Calculated properties

HSE06 hybrid DFT predicts that nickel vanadium oxide (Ni2V4O9) (Cc) has an E_form of -2.34 eV per atom.
r²SCAN+U predicts that PbMnO(BO3) (Pnma) has an E_form of -2.12 eV per atom.
DFT (PBEsol) gives zirconium tantalum nitride (ZrTaN) (P4/nmm) an E_form of -1.26 eV per atom.
r²SCAN+rVV10 predicts that BiSeI (Pnma) has an E_form of -0.49 eV per atom. In the lab, it shows a formation enthalpy of -103 kJ/mol (at 298 K, by electromotive force measurements).
r²SCAN+rVV10 gives AgAlSeS (Pmm2) an E_form of -0.76 eV per atom.
r2SCAN meta-GGA predicts that half-Heusler LiCdP (F-43m) has an E_form of -0.57 eV per atom.
r²SCAN+rVV10 gives strontium hexahydroxocuprate(II) (P2_1/c) an E_form of -1.69 eV per atom.
r2SCAN meta-GGA predicts that Si3As4 (P-43m) has an E_form of -0.05 eV per atom.
r2SCAN meta-GGA gives shandite-type Pd3Pb2S2 an E_form of -0.48 eV per atom.
r²SCAN+U gives Ca2CoSi2O7 (P-42_1m) an E_form of -3.00 eV per atom.
r2SCAN meta-GGA gives MgCdZn2Te4 (I-42m) an E_form of -0.68 eV per atom.
r2SCAN meta-GGA predicts that Sc4AgAl3 intermetallic (Pmmm) has an E_form of -0.42 eV per atom.
r²SCAN+rVV10 gives CdAlAsS (R3m) an E_form of -0.73 eV per atom.
r2SCAN meta-GGA predicts that hafnium niobium carbide (Hf4NbC5) (R-3m) has an E_form of -1.00 eV per atom.
r²SCANh gives calcium silicon nitride (Cmce) an E_form of -1.39 eV per atom.
r2SCAN meta-GGA gives orthorhombic MnAl6 an E_form of -0.12 eV per atom. In the lab, it shows a formation enthalpy of -86.65 kJ/mol, or -0.1283 eV/atom.